As measured, SnZr3 (Pm-3n) has a volume of 22.31 Å³/atom (diffraction). When SnZr3 (space group Pm-3m) is calculated with r2SCAN, the mean atomic volume is 22.3 Å3/atom.